When antiperovskite MgNi<sub>3</sub>C is calculated with revPBE, the energy of formation is -0.12 eV/atom.
We ran DFT (LDA) on rocksalt RbI and found that its longitudinal speed of sound is 2.42 km/s, its transverse speed of sound is 1.26 km/s and its Debye temperature is 107 K. In experiments on it, the longitudinal speed of sound is 2.245 km/s (298 K), the transverse speed of sound is 1.16 km/s (B1, polycrystal) and the Debye temperature is 115 K (NaCl type).
When titanite-type CaSi<sub>2</sub>O<sub>5</sub> (C2/c) is calculated with r2SCANh, the calculated band gap is 6.84 eV.
We ran r2SCANh on InNbO4 (P2/c) and found that its lattice constant a is 4.845 Å, its lattice constant b is 5.777 Å, its lattice constant c is 5.139 Å and its cell angle β is 91.05 degrees. In the lab, it shows a = 4.843, b = 5.771, c = 5.149 Å (powder X-ray diffraction at ambient conditions, on the paper's own axes).